Relaxed structures from a DFT study of Ta on Sc's site in Sc2O3 (Ia-3)

They can include metastable forms and reference structures, such as a clean host or a free molecule. Learned potentials proposed many of the starting structures, and made any amorphous part.

A periodic cell (O48Sc31Ta, charge +2), relaxed in DD-RSH-CAM:
80
Lattice="0 0 -9.8336 0 9.8336 0 9.8336 0 0" pbc="T T T"
O 6.299 3.633 -8.889
O 1.375 6.25 -8.88
O 8.492 8.544 -8.89
O 3.445 1.218 -8.787
O 6.191 0.951 -8.457
O 8.882 1.389 -8.546
O 0.934 3.556 -8.548
O 3.62 3.944 -8.455
O 5.843 6.319 -8.543
O 3.939 8.514 -8.489
O 8.531 5.869 -8.443
O 1.373 8.975 -8.378
Sc 4.951 2.5 -7.729
Sc 9.809 7.347 -7.707
Ta 2.834 0 -7.379
Sc 7.729 0 -7.378
Sc 2.108 4.917 -7.377
Sc 7.028 4.917 -7.377
Sc 9.81 2.486 -7.048
Sc 4.952 7.334 -7.026
O 1.375 0.859 -6.377
O 3.938 1.318 -6.265
O 8.531 3.965 -6.312
O 3.621 5.89 -6.299
O 6.19 8.883 -6.298
O 5.843 3.514 -6.212
O 0.933 6.278 -6.206
O 8.882 8.445 -6.209
O 3.444 8.615 -5.969
O 8.491 1.29 -5.865
O 1.374 3.586 -5.875
O 6.298 6.201 -5.865
Sc 4.968 0.006 -4.877
Sc 2.455 2.123 -4.886
Sc 7.385 2.806 -4.917
Sc 4.915 4.917 -4.911
Sc 9.822 4.904 -4.914
Sc 2.418 6.995 -4.901
Sc 7.38 7.71 -4.915
Sc 9.813 9.803 -4.897
O 6.304 1.287 -3.984
O 3.528 3.617 -3.979
O 8.453 6.208 -3.972
O 1.393 8.533 -3.969
O 0.952 1.38 -3.653
O 3.633 0.939 -3.555
O 8.885 3.528 -3.628
O 3.964 6.307 -3.631
O 5.856 8.453 -3.625
O 6.206 3.967 -3.54
O 1.292 5.852 -3.541
O 8.546 8.887 -3.535
Sc 4.918 2.469 -2.807
Sc 9.831 7.363 -2.799
Sc 2.119 0 -2.46
Sc 7.039 0 -2.461
Sc 2.807 4.917 -2.461
Sc 7.717 4.917 -2.461
Sc 9.831 2.471 -2.123
Sc 4.918 7.365 -2.114
O 8.546 0.947 -1.387
O 1.292 3.982 -1.38
O 6.206 5.866 -1.381
O 3.634 8.894 -1.367
O 5.855 1.38 -1.296
O 3.963 3.527 -1.291
O 8.884 6.305 -1.293
O 0.952 8.453 -1.268
O 1.393 1.302 -0.952
O 8.453 3.626 -0.949
O 3.527 6.217 -0.942
O 6.304 8.548 -0.938
Sc 9.814 0.032 -0.025
Sc 7.38 2.124 -0.006
Sc 2.418 2.839 -0.019
Sc 4.915 4.917 -0.011
Sc 9.822 4.93 -0.008
Sc 7.385 7.029 -0.005
Sc 2.456 7.712 -0.036
Sc 4.967 9.828 -0.043

A periodic cell (O48Sc31Ta, charge +1, net moment 1 μB), relaxed in DD-RSH-CAM:
80
Lattice="0 0 -9.8336 0 9.8336 0 9.8336 0 0" pbc="T T T"
O 6.296 3.62 -8.892
O 1.375 6.214 -8.894
O 8.466 8.539 -8.896
O 3.435 1.241 -8.82
O 3.966 8.426 -8.554
O 6.193 0.943 -8.459
O 8.886 1.38 -8.545
O 0.932 3.54 -8.546
O 3.618 3.948 -8.456
O 8.533 5.862 -8.453
O 5.852 6.299 -8.545
O 1.345 8.898 -8.445
Sc 4.932 2.472 -7.717
Sc 9.823 7.359 -7.731
Sc 2.105 4.914 -7.38
Sc 7.024 4.914 -7.381
Ta 2.835 9.83 -7.38
Sc 7.725 9.831 -7.381
Sc 9.824 2.469 -7.032
Sc 4.933 7.356 -7.044
O 1.345 0.933 -6.32
O 8.532 3.967 -6.308
O 3.618 5.881 -6.307
O 6.193 8.886 -6.303
O 3.966 1.4 -6.208
O 5.852 3.53 -6.216
O 0.932 6.29 -6.216
O 8.886 8.449 -6.218
O 8.467 1.289 -5.866
O 1.375 3.616 -5.868
O 6.296 6.207 -5.87
O 3.435 8.587 -5.944
Sc 4.943 0.021 -4.912
Sc 2.454 2.124 -4.898
Sc 7.376 2.809 -4.921
Sc 4.913 4.92 -4.919
Sc 9.822 4.91 -4.921
Sc 2.424 7 -4.912
Sc 7.372 7.72 -4.924
Sc 9.821 9.823 -4.909
O 6.297 1.289 -3.984
O 3.531 3.625 -3.974
O 8.444 6.209 -3.979
O 1.381 8.532 -3.98
O 0.941 1.379 -3.634
O 8.883 3.53 -3.631
O 3.962 6.306 -3.635
O 5.848 8.459 -3.634
O 3.626 0.94 -3.545
O 6.205 3.97 -3.541
O 1.286 5.855 -3.542
O 8.537 8.89 -3.544
Sc 4.913 2.461 -2.809
Sc 9.824 7.369 -2.81
Sc 2.803 4.913 -2.464
Sc 7.718 4.914 -2.464
Sc 2.108 9.832 -2.465
Sc 7.025 9.831 -2.463
Sc 9.824 2.46 -2.118
Sc 4.913 7.368 -2.119
O 8.537 0.938 -1.385
O 1.286 3.974 -1.386
O 6.205 5.859 -1.388
O 3.626 8.889 -1.384
O 5.847 1.371 -1.294
O 3.962 3.522 -1.293
O 8.883 6.298 -1.299
O 0.942 8.45 -1.296
O 1.38 1.296 -0.95
O 3.531 6.202 -0.955
O 8.444 3.619 -0.95
O 6.296 8.539 -0.943
Sc 9.821 0.004 -0.019
Sc 7.373 2.108 -0.004
Sc 2.424 2.827 -0.016
Sc 4.914 4.908 -0.009
Sc 9.821 4.918 -0.008
Sc 7.376 7.019 -0.008
Sc 2.454 7.704 -0.032
Sc 4.943 9.808 -0.016

A periodic cell (O48Sc31Ta, charge -1, net moment 1 μB), relaxed in DD-RSH-CAM with forces of up to 0.15 eV/Å left:
80
Lattice="0 0 -9.8336 0 9.8336 0 9.8336 0 0" pbc="T T T"
Sc 4.891 0.018 -9.806
Sc 4.905 4.909 -9.831
Sc 9.817 4.938 -9.819
Sc 7.401 7.02 -9.796
O 3.548 1.326 -8.976
O 6.268 3.603 -8.889
O 1.387 6.248 -8.887
O 8.497 8.542 -8.883
O 8.868 1.393 -8.564
O 1.332 9.044 -8.568
O 0.925 3.546 -8.549
O 3.604 3.969 -8.454
O 8.509 5.81 -8.465
O 5.846 6.292 -8.53
O 3.93 8.447 -8.465
O 6.203 0.932 -8.442
Sc 4.858 2.405 -7.739
Sc 0.167 7.483 -7.628
Sc 2.08 4.901 -7.382
Sc 7.018 4.896 -7.382
Sc 7.723 9.818 -7.378
Ta 2.616 9.511 -7.156
Sc 9.805 2.465 -7.041
Sc 4.939 7.337 -6.999
O 1.281 1.011 -6.35
O 8.506 3.942 -6.293
O 3.593 5.859 -6.314
O 6.229 8.879 -6.296
O 3.907 1.25 -6.231
O 5.815 3.485 -6.208
O 0.834 6.154 -6.225
O 8.835 8.42 -6.206
O 8.452 1.272 -5.888
O 1.372 3.598 -5.855
O 6.29 6.184 -5.855
O 3.682 8.522 -5.718
Sc 2.328 7.098 -5.083
Sc 0.105 9.731 -5.016
Sc 4.976 0.02 -4.896
Sc 2.458 2.114 -4.911
Sc 7.368 2.784 -4.925
Sc 4.888 4.922 -4.907
Sc 9.816 4.878 -4.898
Sc 7.384 7.71 -4.905
O 3.525 3.614 -3.979
O 8.432 6.186 -3.956
O 6.325 1.295 -3.945
O 1.401 8.53 -3.893
O 0.973 1.374 -3.656
O 8.862 3.504 -3.618
O 1.278 5.86 -3.564
O 4.001 6.281 -3.612
O 5.885 8.452 -3.605
O 3.646 0.954 -3.52
O 6.2 3.968 -3.535
O 8.554 8.859 -3.536
Sc 4.921 2.464 -2.789
Sc 0 7.363 -2.803
Sc 2.116 0.005 -2.458
Sc 2.801 4.948 -2.491
Sc 7.708 4.907 -2.45
Sc 7.04 9.812 -2.449
Sc 0.003 2.463 -2.13
Sc 4.921 7.364 -2.114
O 8.529 0.958 -1.405
O 1.284 3.988 -1.403
O 6.211 5.855 -1.365
O 3.627 8.884 -1.365
O 5.857 1.374 -1.288
O 3.967 3.554 -1.308
O 8.881 6.3 -1.29
O 0.936 8.444 -1.287
O 1.361 1.309 -0.982
O 8.444 3.62 -0.944
O 3.532 6.218 -0.942
O 6.304 8.534 -0.92
Sc 9.798 0.02 -0.051
Sc 7.356 2.115 -0.004
Sc 2.45 2.807 -0.011
Sc 2.461 7.724 -0.029

A periodic cell (O48Sc31Ta, charge -2, net moment 2 μB), relaxed in DD-RSH-CAM with forces of up to 0.11 eV/Å left:
80
Lattice="0 0 -9.8336 0 9.8336 0 9.8336 0 0" pbc="T T T"
Sc 4.889 0.015 -9.795
Sc 4.907 4.923 -9.832
Sc 9.823 4.949 -9.824
Sc 7.403 7.025 -9.797
Sc 2.464 7.75 -9.831
O 3.582 1.359 -9.005
O 6.275 3.614 -8.896
O 1.386 6.252 -8.891
O 8.485 8.55 -8.886
O 8.86 1.415 -8.582
O 0.929 3.562 -8.561
O 1.313 9.025 -8.575
O 3.604 3.986 -8.46
O 8.513 5.814 -8.472
O 5.856 6.296 -8.534
O 3.956 8.437 -8.487
O 6.21 0.941 -8.446
Sc 4.863 2.411 -7.747
Sc 0.176 7.508 -7.623
Sc 7.732 0.004 -7.378
Sc 2.08 4.915 -7.377
Sc 7.014 4.915 -7.382
Sc 9.79 2.495 -7.06
Ta 2.599 9.522 -7.079
Sc 4.933 7.373 -6.998
O 1.248 1.096 -6.43
O 8.501 3.974 -6.286
O 3.596 5.847 -6.316
O 6.243 8.904 -6.301
O 3.939 1.313 -6.214
O 5.827 3.506 -6.216
O 0.831 6.168 -6.228
O 8.836 8.434 -6.209
O 8.44 1.293 -5.901
O 1.375 3.629 -5.856
O 6.295 6.202 -5.857
O 3.754 8.453 -5.657
Sc 2.336 7.118 -5.083
Sc 0.168 9.73 -5.056
Sc 4.969 0.026 -4.905
Sc 2.457 2.094 -4.947
Sc 7.371 2.795 -4.932
Sc 4.887 4.931 -4.916
Sc 9.827 4.89 -4.9
Sc 7.39 7.728 -4.905
O 3.527 3.615 -3.985
O 8.433 6.193 -3.957
O 6.333 1.304 -3.947
O 1.405 8.515 -3.863
O 0.974 1.366 -3.666
O 8.869 3.508 -3.621
O 1.282 5.859 -3.559
O 4.015 6.275 -3.601
O 5.897 8.459 -3.6
O 3.655 0.956 -3.509
O 6.206 3.975 -3.538
O 8.56 8.864 -3.539
Sc 4.92 2.466 -2.8
Sc 0.003 7.378 -2.805
Sc 2.121 0.006 -2.463
Sc 7.712 4.914 -2.456
Sc 2.812 4.952 -2.497
Sc 7.046 9.819 -2.458
Sc 0.008 2.461 -2.135
Sc 4.921 7.372 -2.113
O 8.536 0.966 -1.414
O 1.289 3.992 -1.41
O 6.215 5.86 -1.37
O 3.629 8.89 -1.366
O 5.864 1.379 -1.295
O 3.974 3.563 -1.313
O 8.883 6.307 -1.292
O 0.932 8.454 -1.286
O 1.37 1.317 -0.985
O 8.448 3.629 -0.954
O 3.534 6.226 -0.938
O 6.311 8.537 -0.925
Sc 9.814 0.021 -0.038
Sc 7.356 2.123 -0.018
Sc 2.46 2.818 -0.015

A periodic cell (O48Sc31Ta, charge -3, net moment 1 μB), relaxed in DD-RSH-CAM:
80
Lattice="0 0 -9.8336 0 9.8336 0 9.8336 0 0" pbc="T T T"
Sc 4.905 0.035 -9.817
Sc 4.901 4.92 -9.827
Sc 9.798 4.939 -9.82
Sc 7.396 7.015 -9.785
Sc 2.495 7.748 -9.729
O 3.628 1.417 -9.068
O 1.315 6.226 -8.959
O 6.268 3.605 -8.896
O 8.492 8.537 -8.885
O 8.867 1.406 -8.583
O 0.924 3.554 -8.558
O 1.321 9.082 -8.58
O 3.594 4.004 -8.461
O 8.462 5.77 -8.489
O 5.821 6.287 -8.526
O 4.068 8.55 -8.502
O 6.225 0.951 -8.446
Sc 4.86 2.404 -7.754
Sc 0.243 7.532 -7.592
Sc 6.992 4.908 -7.371
Sc 2.077 4.953 -7.388
Sc 7.726 9.817 -7.377
Sc 9.806 2.474 -7.056
Ta 2.585 9.433 -7.058
Sc 4.835 7.358 -7.004
O 1.27 1.067 -6.432
O 8.495 3.953 -6.288
O 6.234 8.896 -6.302
O 3.933 1.268 -6.236
O 5.825 3.48 -6.205
O 3.593 5.742 -6.238
O 0.784 6.14 -6.232
O 8.819 8.416 -6.207
O 8.445 1.278 -5.907
O 1.374 3.608 -5.856
O 6.279 6.191 -5.851
O 3.756 8.427 -5.59
Sc 2.303 7.122 -5.132
Sc 0.188 9.697 -5.067
Sc 2.461 2.072 -4.953
Sc 4.976 0.007 -4.911
Sc 7.375 2.774 -4.937
Sc 4.886 4.92 -4.893
Sc 9.826 4.866 -4.899
Sc 7.379 7.712 -4.916
O 6.336 1.287 -3.955
O 3.521 3.594 -3.974
O 8.426 6.172 -3.957
O 1.399 8.491 -3.838
O 0.982 1.353 -3.668
O 8.869 3.488 -3.624
O 1.276 5.838 -3.562
O 4.04 6.244 -3.552
O 5.9 8.447 -3.594
O 3.661 0.942 -3.51
O 6.214 3.947 -3.524
O 8.559 8.84 -3.531
Sc 4.917 2.455 -2.803
Sc 0.007 7.365 -2.791
Sc 7.71 4.904 -2.456
Sc 2.809 4.951 -2.492
Sc 2.123 9.811 -2.451
Sc 7.057 9.806 -2.467
Sc 0.014 2.443 -2.143
Sc 4.916 7.372 -2.094
O 8.544 0.955 -1.419
O 1.278 3.98 -1.417
O 6.215 5.85 -1.363
O 3.633 8.887 -1.359
O 5.893 1.394 -1.311
O 3.975 3.567 -1.319
O 8.866 6.297 -1.293
O 0.935 8.439 -1.27
O 1.374 1.312 -0.989
O 8.437 3.61 -0.968
O 3.536 6.228 -0.903
O 6.328 8.539 -0.932
Sc 9.816 0.004 -0.047
Sc 7.365 2.115 -0.012
Sc 2.454 2.831 -0.02

A periodic cell (O48Sc31Ta, charge -4), relaxed in DD-RSH-CAM:
80
Lattice="0 0 -9.8336 0 9.8336 0 9.8336 0 0" pbc="T T T"
Sc 4.909 0.046 -9.818
Sc 4.895 4.935 -9.83
Sc 9.797 4.957 -9.827
Sc 7.399 7.027 -9.782
Sc 2.503 7.778 -9.682
O 3.644 1.445 -9.096
O 1.302 6.247 -8.959
O 6.268 3.621 -8.904
O 8.495 8.547 -8.88
O 8.85 1.432 -8.605
O 0.92 3.583 -8.58
O 1.327 9.115 -8.56
O 6.233 0.965 -8.455
O 3.589 4.021 -8.465
O 8.447 5.763 -8.502
O 5.819 6.299 -8.531
O 4.097 8.593 -8.476
Sc 4.867 2.413 -7.77
Sc 0.27 7.574 -7.571
Sc 7.733 0.004 -7.367
Sc 6.982 4.924 -7.369
Sc 2.071 4.969 -7.387
Sc 9.782 2.515 -7.083
Sc 4.841 7.375 -7.005
Ta 2.569 9.476 -6.975
O 1.235 1.125 -6.593
O 3.978 1.271 -6.274
O 8.475 3.991 -6.28
O 6.243 8.915 -6.293
O 5.821 3.495 -6.212
O 3.594 5.735 -6.237
O 0.784 6.159 -6.224
O 8.83 8.437 -6.201
O 8.435 1.312 -5.927
O 1.36 3.628 -5.877
O 6.279 6.207 -5.85
O 3.786 8.384 -5.585
Sc 2.31 7.118 -5.113
Sc 0.299 9.704 -5.1
Sc 2.438 1.992 -5.011
Sc 4.939 0.011 -4.902
Sc 7.372 2.781 -4.944
Sc 4.878 4.917 -4.894
Sc 9.831 4.868 -4.902
Sc 7.388 7.736 -4.913
O 6.335 1.293 -3.962
O 3.525 3.593 -3.976
O 8.426 6.18 -3.957
O 1.402 8.443 -3.798
O 0.961 1.355 -3.665
O 8.866 3.494 -3.629
O 1.272 5.82 -3.558
O 5.896 8.453 -3.587
O 3.687 0.945 -3.462
O 6.217 3.959 -3.53
O 4.035 6.25 -3.55
O 8.554 8.836 -3.511
Sc 4.909 2.463 -2.811
Sc 0 7.375 -2.782
Sc 2.811 4.943 -2.503
Sc 7.708 4.913 -2.464
Sc 2.126 9.815 -2.47
Sc 7.059 9.814 -2.475
Sc 0.015 2.444 -2.151
Sc 4.908 7.383 -2.089
O 8.546 0.965 -1.424
O 1.278 3.987 -1.423
O 6.211 5.861 -1.367
O 5.899 1.406 -1.317
O 3.976 3.58 -1.319
O 8.857 6.306 -1.291
O 0.93 8.453 -1.252
O 3.631 8.892 -1.347
O 1.378 1.324 -0.993
O 8.435 3.625 -0.979
O 3.535 6.24 -0.893
O 6.329 8.545 -0.932
Sc 9.829 0.018 -0.037
Sc 7.364 2.128 -0.025
Sc 2.45 2.845 -0.024

A periodic cell (O48Sc31Ta, net moment 2 μB), relaxed in DD-RSH-CAM with forces of up to 0.18 eV/Å left:
80
Lattice="0 0 -9.8336 0 9.8336 0 9.8336 0 0" pbc="T T T"
Sc 0.019 0.029 -9.815
Sc 2.407 2.794 -9.78
O 3.615 1.258 -8.973
O 6.301 3.636 -8.897
O 1.383 6.221 -8.892
O 8.46 8.542 -8.885
O 6.234 0.952 -8.455
O 8.886 1.38 -8.537
O 0.898 3.599 -8.54
O 8.528 5.875 -8.45
O 5.837 6.322 -8.542
O 3.952 8.529 -8.54
O 3.614 3.951 -8.441
O 1.302 8.871 -8.438
Sc 4.955 2.491 -7.74
Sc 9.829 7.365 -7.72
Ta 2.731 0.2 -7.487
Sc 7.735 0 -7.369
Sc 2.095 4.916 -7.375
Sc 7.027 4.927 -7.373
Sc 0.079 2.402 -7.052
Sc 4.884 7.403 -7.031
O 8.545 3.964 -6.311
O 3.613 5.878 -6.308
O 6.196 8.889 -6.309
O 1.33 0.825 -6.188
O 3.967 1.406 -6.236
O 5.862 3.538 -6.221
O 0.932 6.282 -6.211
O 8.878 8.439 -6.199
O 8.485 1.285 -5.86
O 1.392 3.587 -5.865
O 6.284 6.216 -5.865
O 3.474 8.582 -5.876
Sc 2.46 2.108 -4.878
Sc 7.392 2.805 -4.935
Sc 4.91 4.924 -4.923
Sc 9.827 4.897 -4.925
Sc 2.444 7.037 -4.928
Sc 7.36 7.715 -4.917
Sc 4.895 9.827 -4.943
Sc 9.809 9.806 -4.866
O 6.296 1.294 -3.994
O 3.535 3.622 -3.969
O 8.448 6.201 -3.979
O 1.369 8.524 -3.943
O 0.936 1.377 -3.602
O 8.887 3.526 -3.624
O 3.967 6.299 -3.629
O 5.847 8.452 -3.636
O 3.623 0.944 -3.54
O 6.211 3.975 -3.549
O 1.291 5.847 -3.536
O 8.526 8.866 -3.517
Sc 4.922 2.461 -2.809
Sc -0.001 7.358 -2.8
Sc 7.025 0.003 -2.475
Sc 2.805 4.905 -2.452
Sc 7.721 4.913 -2.466
Sc 2.111 9.828 -2.45
Sc 0 2.462 -2.103
Sc 4.918 7.366 -2.124
O 8.546 0.945 -1.382
O 1.293 3.97 -1.369
O 6.205 5.852 -1.382
O 3.638 8.877 -1.394
O 5.882 1.382 -1.308
O 3.971 3.528 -1.288
O 8.878 6.301 -1.298
O 0.95 8.448 -1.278
O 1.391 1.292 -0.953
O 6.321 8.528 -0.969
O 8.447 3.626 -0.948
O 3.531 6.209 -0.944
Sc 7.387 2.109 -0.004
Sc 4.906 4.912 -0.008
Sc 9.825 4.932 -0.003
Sc 7.376 7.024 -0.003
Sc 2.462 7.72 -0.01
Sc 4.973 9.808 -0.025

A periodic cell (O48Sc31Ta, charge -2), relaxed in DD-RSH-CAM:
80
Lattice="0 0 -9.8336 0 9.8336 0 9.8336 0 0" pbc="T T T"
Sc 4.907 0.038 -9.817
Sc 4.908 4.916 -9.83
Sc 9.802 4.933 -9.82
Sc 7.4 7.017 -9.792
Sc 2.486 7.728 -9.788
O 3.623 1.406 -9.063
O 6.271 3.607 -8.892
O 1.339 6.223 -8.946
O 8.506 8.536 -8.887
O 8.88 1.392 -8.569
O 1.337 9.087 -8.561
O 0.926 3.543 -8.548
O 3.598 4 -8.457
O 8.48 5.79 -8.476
O 5.823 6.295 -8.525
O 4.022 8.542 -8.484
O 6.225 0.944 -8.442
Sc 4.86 2.404 -7.75
Sc 0.21 7.489 -7.61
Sc 2.076 4.925 -7.389
Sc 7.003 4.903 -7.374
Sc 7.727 9.808 -7.378
Ta 2.571 9.417 -7.111
Sc 9.817 2.456 -7.038
Sc 4.854 7.34 -7.006
O 1.298 1.012 -6.351
O 8.505 3.936 -6.297
O 3.592 5.78 -6.258
O 6.223 8.88 -6.304
O 3.912 1.242 -6.247
O 5.822 3.479 -6.204
O 0.793 6.133 -6.235
O 8.82 8.405 -6.207
O 8.456 1.266 -5.897
O 1.375 3.593 -5.854
O 6.277 6.188 -5.855
O 3.691 8.511 -5.644
Sc 2.3 7.115 -5.14
Sc 0.144 9.704 -5.043
Sc 4.986 0.023 -4.911
Sc 2.468 2.105 -4.919
Sc 7.374 2.777 -4.934
Sc 4.891 4.924 -4.895
Sc 9.819 4.866 -4.895
Sc 7.375 7.705 -4.913
O 6.336 1.293 -3.953
O 3.525 3.608 -3.974
O 8.429 6.174 -3.958
O 1.402 8.514 -3.861
O 0.987 1.369 -3.655
O 8.868 3.492 -3.622
O 1.278 5.849 -3.571
O 4.031 6.263 -3.573
O 5.891 8.453 -3.603
O 3.658 0.954 -3.518
O 6.213 3.955 -3.527
O 8.557 8.844 -3.531
Sc 4.926 2.464 -2.794
Sc 0.008 7.362 -2.797
Sc 7.711 4.905 -2.453
Sc 2.81 4.958 -2.494
Sc 2.126 9.823 -2.451
Sc 7.053 9.809 -2.463
Sc 0.014 2.453 -2.137
Sc 4.923 7.372 -2.104
O 8.543 0.953 -1.41
O 1.281 3.987 -1.414
O 6.216 5.853 -1.362
O 3.635 8.885 -1.358
O 5.891 1.394 -1.305
O 3.976 3.572 -1.319
O 8.875 6.298 -1.292
O 0.947 8.437 -1.267
O 1.37 1.31 -0.982
O 8.441 3.611 -0.958
O 3.537 6.229 -0.914
O 6.327 8.54 -0.931
Sc 9.804 0.017 -0.057
Sc 7.367 2.115 -0.004
Sc 2.458 2.828 -0.022

A periodic cell (O48Sc31Ta, charge -1, net moment 3 μB), relaxed in DD-RSH-CAM with forces of up to 0.11 eV/Å left:
80
Lattice="0 0 -9.8336 0 9.8336 0 9.8336 0 0" pbc="T T T"
Sc 2.446 2.789 -9.823
Sc 4.904 4.906 -9.827
Sc 9.824 4.923 -9.832
Sc 7.376 7.014 -9.815
Sc 4.886 9.819 -9.795
O 3.492 1.266 -8.885
O 6.279 3.605 -8.889
O 1.383 6.224 -8.891
O 8.458 8.536 -8.895
O 8.864 1.393 -8.565
O 1.28 8.952 -8.555
O 0.928 3.543 -8.548
O 5.866 6.274 -8.531
O 3.981 8.368 -8.548
O 6.196 0.93 -8.446
O 3.608 3.953 -8.45
O 8.541 5.851 -8.449
Sc 4.875 2.41 -7.722
Sc 0.07 7.421 -7.701
Sc 2.092 4.909 -7.376
Sc 7.017 4.906 -7.378
Sc 7.728 9.829 -7.381
Ta 2.723 9.628 -7.226
Sc 9.807 2.47 -7.042
Sc 4.928 7.371 -7.008
O 1.244 1.042 -6.345
O 8.517 3.967 -6.289
O 3.606 5.849 -6.313
O 6.242 8.89 -6.298
O 3.96 1.358 -6.185
O 5.839 3.514 -6.213
O 0.883 6.226 -6.218
O 8.874 8.438 -6.219
O 8.433 1.284 -5.877
O 1.378 3.63 -5.857
O 6.296 6.196 -5.855
O 3.689 8.479 -5.701
Sc 2.412 7.048 -4.985
Sc 0.066 9.789 -4.986
Sc 4.954 0.013 -4.906
Sc 2.451 2.098 -4.93
Sc 7.368 2.798 -4.919
Sc 4.898 4.914 -4.914
Sc 9.825 4.901 -4.913
Sc 7.384 7.722 -4.914
O 3.523 3.614 -3.972
O 8.438 6.199 -3.965
O 6.319 1.297 -3.944
O 1.39 8.528 -3.943
O 0.949 1.368 -3.639
O 8.876 3.518 -3.62
O 3.974 6.286 -3.623
O 5.885 8.445 -3.605
O 3.633 0.947 -3.517
O 6.202 3.972 -3.534
O 1.288 5.856 -3.544
O 8.548 8.882 -3.546
Sc 4.912 2.454 -2.799
Sc 9.83 7.373 -2.818
Sc 2.804 4.92 -2.471
Sc 7.716 4.91 -2.456
Sc 2.106 9.831 -2.469
Sc 7.026 9.819 -2.451
Sc 9.829 2.454 -2.119
Sc 4.912 7.365 -2.112
O 8.524 0.953 -1.403
O 1.286 3.972 -1.391
O 6.205 5.849 -1.375
O 3.616 8.882 -1.38
O 5.84 1.365 -1.283
O 3.963 3.525 -1.29
O 8.881 6.299 -1.293
O 0.928 8.448 -1.315
O 1.368 1.297 -0.967
O 8.44 3.622 -0.943
O 3.526 6.203 -0.949
O 6.292 8.527 -0.928
Sc 9.81 0.004 -0.035
Sc 7.351 2.107 -0.007
Sc 2.453 7.725 -0.015

A periodic cell (O48Sc31Ta), relaxed in HSE06 with forces of up to 0.13 eV/Å left:
80
Lattice="0 0 -9.8336 0 9.8336 0 9.8336 0 0" pbc="T T T"
Sc 4.902 0.039 -9.824
Sc 9.819 4.938 -9.818
Sc 7.406 7.021 -9.805
O 3.547 1.325 -8.978
O 6.278 3.611 -8.894
O 1.396 6.248 -8.885
O 8.495 8.542 -8.88
O 8.881 1.393 -8.559
O 0.925 3.536 -8.553
O 3.611 3.971 -8.454
O 8.52 5.824 -8.455
O 5.839 6.311 -8.535
O 1.339 9.034 -8.548
O 6.207 0.927 -8.438
O 3.877 8.477 -8.405
Sc 4.874 2.417 -7.75
Sc 0.153 7.473 -7.644
Sc 2.087 4.893 -7.39
Sc 7.028 4.89 -7.39
Sc 7.737 9.817 -7.381
Ta 2.673 9.533 -7.16
Sc 9.807 2.467 -7.046
Sc 4.978 7.315 -6.988
O 1.326 0.915 -6.384
O 8.519 3.938 -6.309
O 3.604 5.866 -6.323
O 6.236 8.872 -6.296
O 3.905 1.236 -6.246
O 5.814 3.48 -6.206
O 0.845 6.155 -6.224
O 8.863 8.423 -6.194
O 8.475 1.27 -5.866
O 1.379 3.563 -5.868
O 6.308 6.175 -5.853
O 3.662 8.528 -5.745
Sc 2.335 7.067 -5.061
Sc 5.003 0.021 -4.883
Sc 2.473 2.103 -4.903
Sc 7.367 2.794 -4.926
Sc 4.89 4.917 -4.908
Sc 9.822 4.868 -4.898
Sc 7.392 7.702 -4.903
Sc 0.028 9.756 -4.942
O 3.522 3.609 -3.989
O 8.439 6.183 -3.964
O 6.337 1.292 -3.949
O 1.403 8.541 -3.926
O 0.961 1.38 -3.67
O 8.864 3.5 -3.621
O 1.284 5.855 -3.56
O 3.987 6.297 -3.628
O 5.883 8.444 -3.612
O 3.655 0.943 -3.523
O 6.198 3.972 -3.534
O 8.557 8.875 -3.529
Sc 4.923 2.47 -2.794
Sc 0.007 7.351 -2.812
Sc 2.121 0.007 -2.461
Sc 2.808 4.942 -2.488
Sc 7.713 4.909 -2.449
Sc 7.033 9.811 -2.434
Sc 0.006 2.472 -2.123
Sc 4.924 7.36 -2.112
O 8.532 0.956 -1.406
O 1.285 3.993 -1.406
O 6.21 5.855 -1.371
O 3.632 8.888 -1.36
O 5.855 1.38 -1.284
O 3.974 3.551 -1.31
O 8.891 6.307 -1.292
O 0.941 8.438 -1.295
O 1.37 1.303 -0.984
O 8.446 3.624 -0.941
O 3.526 6.219 -0.942
O 6.304 8.539 -0.915
Sc 9.802 0.021 -0.051
Sc 2.447 7.724 -0.05
Sc 7.366 2.116 0
Sc 2.454 2.811 -0.019
Sc 4.906 4.911 -0.003
